Computed values

ZrFe6Si6 (space group Cmmm), +2.25% axial strain along [1-100] at fixed cross-section by DFT (PBE) (remark: doubtful) -> avg. NN distance r_NN 2.432 Å, shortest Fe–neighbor distance in the first coordination shell 2.407 Å, maximum first-shell Fe–neighbour separation r_max 2.598 Å
Ag4CuInSn2 (space group Pm), biaxially strained by -3% in the (010) plane, cell otherwise fixed by r2SCAN meta-GGA -> avg. NN distance r_NN 2.752 Å, shortest Cu–neighbor distance in the first coordination shell 2.670 Å, maximum first-shell Cu–neighbour separation r_max 3.329 Å
Mg2Pb3As3 (space group P4mm) by MACE-MPA-0 (machine-learned potential) -> formation energy from the elements 0.01 eV/atom
BaCaMn2O6 (space group P4/mmm) by CHGNet 0.3.0 (machine-learned potential) (remark: not the ground state; without LO-TO splitting) -> top zone-centre optical mode 396 1/cm
Lu4RuCo6Ge6 (space group Im-3m) by DFT (PBE) -> lattice constant a 8.040 Å
Nb4AlC3 (space group P63/mmc), biaxially strained by -2.25% in the (11-20) plane, cell otherwise fixed by PET-OMAD-S (machine-learned potential) -> total energy per atom referenced to zero strain 19.82 meV atom⁻¹, average in-plane stress (σ_xx + σ_yy)/2 (tensile > 0) -11.73 GPa
Ti6ZnSb (space group P-6m2), external pressure of 7.5 GPa by r2SCAN meta-GGA -> electronic DOS in a window of about ±0.2 eV centered on the Fermi energy 0.709 states/eV per atom
HfZr3O8 (space group Pmm2), applied [100]–[010] shear of +4.5% by HSE06@PBE -> calculated minimum direct band gap 5.997 eV
Pt2Se3Te (space group P-3m1), (0001) in-plane biaxial strain of +2% by r2SCAN+D3(BJ) -> out-of-plane strain normal to (0001) -3.501 %
MnFeNi2 (space group Pmmm), -1% biaxial strain in the (001) plane by DFT (PBEsol) -> electronic DOS in a window of about ±0.4 eV centered on the Fermi energy 0.967 states/eV per atom, maximum atom-resolved spin moment 2.716 μB, total energy per atom referenced to zero strain 3.271 meV atom⁻¹, average in-plane stress (σ_xx + σ_yy)/2 (tensile > 0) -4.475 GPa
TiMoCo6 (space group P-6m2) by r2SCAN meta-GGA -> lattice constant a 5.035 Å, cell parameter along the c axis 4.056 Å, ρ 9.274 g cm⁻³, avg. NN distance r_NN 2.442 Å, shortest Mo–neighbor distance in the first coordination shell 2.519 Å, maximum first-shell Mo–neighbour separation r_max 2.524 Å
ScAlSi2O7 (space group C2) by DFT (PBEsol) -> volume per atom 10.5 Å³ per atom
YSi2TaO8 (space group I-4m2) by HSE06@PBE -> calculated minimum direct band gap 5.711 eV
cubic perovskite strontium hafnate by GW (G₀W₀@PBE) -> calculated minimum direct band gap 5.821 eV; vs expt.: SrHfO3 (Pnma): band gap = 6.1 eV (film, spectroscopic ellipsometry)
W2MoReS8 (space group Cm), +2% biaxial strain in the (100) plane by PBE+D3(BJ) -> electronic DOS in a window of about ±0.4 eV centered on the Fermi energy 0.247 states/eV per atom, total energy per atom referenced to zero strain 9.600 meV atom⁻¹, average in-plane stress (σ_xx + σ_yy)/2 (tensile > 0) 4.395 GPa
CoSe (space group P63/mmc), +0.5% uniaxial strain along [0001] by PBE+rVV10L -> electronic DOS in a window of about ±0.2 eV centered on the Fermi energy 0.924 states/eV per atom